Calculated properties

lanthanum dititanate (La2Ti2O7) [Cmc21]
functional: r²SCAN+U
average volume per atom: 13 A^3/atom
measured: La2Ti2O7 (P21): volume 12.65 Å³/atom (diffraction)

Ag2SbAsO6 [Imma]
functional: r²SCAN
average volume per atom: 12 A^3/atom